Crystal, Space group, System, experimental value, Method, Calculated energy gap [eV]
monoclinic CdSbSe2I (110), #12, film 7.9 angstroms in thickness, -, DFT-r2SCAN, 1.97
hexagonal Co (0001), #191, film 6.4 angstroms in thickness, "bulk Co (P63/mmc): band gap = 0 eV (a metal, no gap)", DFT-HSE06, 0.00